Calculated properties

Crystal & Space group & System & measured & Functional & Result \\
\hline
CuPdS2 & Pmna & (010) facet & - & r2SCAN & WF 5.82 eV \\
ramsdellite-type titanium dioxide & - & (001) facet & TiO2 (P42/mnm): ionisation energy = 7.36 eV (single crystal, (001) face, photoelectron spectroscopy) & r2SCAN & IP 7.90 eV \\